SSe3Sn5Te (I4mm, tetragonal), under 1.5 GPa | r²SCAN | atomic volume 27 A^3/atom
F3K3O3Te (R3, rhombohedral) | PBEsol | atomic volume 17 A^3/atom
CdMg2O7Zn4 (R3m, rhombohedral) | MACE-MPA-0 (machine-learned potential) | atomic volume 13 A^3/atom
GeSb3Zr2 (P-4m2, tetragonal) | PET-MAD-S 1.6 (machine-learned potential) | atomic volume 23 A^3/atom
Ca3GeO (Imma, orthorhombic), +1% [100] uniaxial strain | PET-OMat-S+D3(BJ) (machine-learned potential) | atomic volume 21 A^3/atom; vs measured: unstrained Ca3GeO (Pm-3m): volume 21.14 Å³/atom (diffraction)
B2MoV (Cm, monoclinic) | r²SCAN | atomic volume 10 A^3/atom
Co3Ga2Mn (P-3m1, trigonal) | r²SCAN | atomic volume 12 A^3/atom
AgGaMgSe3 (Cm, monoclinic) | PBEsol | atomic volume 25 A^3/atom